How well do first-principles methods describe Ca(SCN)2·4H2O (P3221)?

Volume. Calculations give 11.66 Å³/atom with r²SCAN+rVV10. In the lab it is 12.19 Å³/atom (293 K, diffraction).